ZrAuIn (F-43m, cubic), temperature: 300 | derived from AMSET without the carriers' screening of phonons (r²SCAN's bands fitted to HSE06's, with spin-orbit coupling), and from the phonons' Boltzmann equation (r²SCAN) | figure of merit zT at 900 K and optimal hole doping, with κl scaled from its 300 K value 1.06
InGeSiAs (Pmn2_1, orthorhombic) | r2SCAN meta-GGA | high-frequency relative permittivity 13.26
Nb2MoGe2 (P4/mbm, tetragonal) | linear response in PBEsol | electron-phonon coupling strength 0.67
nickel(IV) oxide (Pbcn, orthorhombic) | r2SCAN meta-GGA | volume 8.5 Å³ per atom
Ga2GeSe (I-42d, tetragonal) | r²SCAN+rVV10 | bulk modulus B 62 GPa
(11-23)-oriented WReSi2 surface (P-6m2, hexagonal) | r2SCAN meta-GGA | surface energy 2.57 J/m2
molybdenum monoboride (Pnma, orthorhombic), spin-orbit: if heavy | linear response in r²SCAN | electron-phonon coupling strength 0.89
Ti3NbN4 (P3m1, trigonal) | r2SCAN meta-GGA | volume 9.8 Å³ per atom
ordered KGa0.5Al0.5Sn2 (P2_1, monoclinic), temperature: 900, bands: hse06, carriers: electrons, doping: 19 | perturbation theory (r²SCAN) | electronic dielectric constant supplied to AMSET 18.5
Cu3Al (P6_3/mmc, hexagonal) | r2SCAN meta-GGA | volume 12.1 Å³ per atom
SrHgB2O5 (P-1, triclinic) | r2SCAN meta-GGA | E_f -2.31 eV atom⁻¹
(101)-oriented Be2AsN3 surface (Imm2, orthorhombic) | r2SCAN meta-GGA (remark: may be polar) | surface energy 2.19 J/m2
Ba3Sc2IrO9 (Immm, orthorhombic) | r2SCAN meta-GGA | bulk modulus B 143 GPa
stannite Cu2CdSiTe4 (I-42m), temperature: 300 | r2SCAN meta-GGA | lattice thermal conductivity κL in the c direction at room temperature from the phonon BTE with the r2SCAN functional 4.23 W m-1 K-1
lithium aluminium oxide (R-3m, rhombohedral), temperature: 300 | Boltzmann equation in PET-MAD, on a structure that the potential relaxed and DFT didn't | mean phonon thermal conductivity κph at room temperature from the Peierls-Boltzmann equation with a learned interatomic potential 23.49 W m-1 K-1 | lattice thermal conductivity (LTC) along the highest-LTC direction, MLFF-based BTE, 300 K 29.97 W m-1 K-1 | min. principal κL (300 K, BTE, MLIP) 10.53 W m-1 K-1 | κph anisotropy ratio (max/min, 300 K, MLFF + BTE) 2.85 | average isotopically pure lattice thermal conductivity at room temperature (BTE, machine-learning potential) 24.48 W m-1 K-1 | mode-averaged relative phonon linewidth ⟨Γ/ω⟩ (MLFF + BTE, 300 K) 1.45 % [experimental value: LiAlO2 (P41212): thermal conductivity 13.5 W/(m K) (300 K, experimental value quoted from Ortiz et al.)]
Be4Te3S (I-42m), carriers: holes | PBEsol, with the gap widened to HSE06's | high-frequency dielectric constant with the band gap corrected to the HSE06 value 6.4 | total (electronic + ionic) dielectric constant with the gap shifted to that of HSE06 7.9